Calculated properties

hybrid DFT (HSE06) run on tetragonal rubidium potassium cadmium oxide (RbKCdO2) in I4mm, #107, -1.5% biaxial strain in the (001) plane finished: volume per atom = 23.1 Å3/atom
r2SCAN+rVV10 run on Hf3NbSe7Te in P3m1 finished: volume per atom = 25.1 Å3/atom
DFT (r2SCAN) run on rhombohedral strontium lutetium indium oxide (Sr2LuIn3O8) in R-3m, #166 finished: volume per atom = 15.4 Å3/atom
DFT (PBEsol) run on orthorhombic yttrium lutetium copper carbide (YLu3Cu4C4) in Pmm2, #25 finished: volume per atom = 14.7 Å3/atom
DFT (r2SCAN) run on trigonal Zr2Ta3CN4 in P3m1, #156 finished: volume per atom = 11.5 Å3/atom
r2SCAN+D3(BJ) run on triclinic C10H4N2S2 in P-1, #2, -1% biaxial strain in the (010) plane finished: volume per atom = 12.2 Å3/atom; vs expt.: unstrained C10H4N2S2 (P-1): volume 12.78 Å³/atom (173 K, diffraction)
DFT (PBEsol) run on trigonal Nb3ScC2P2 in P3m1, #156 finished: volume per atom = 13.6 Å3/atom
r2SCAN+SOC run on orthorhombic Ga3AlPBi3 in Pmm2, #25 finished: volume per atom = 28.9 Å3/atom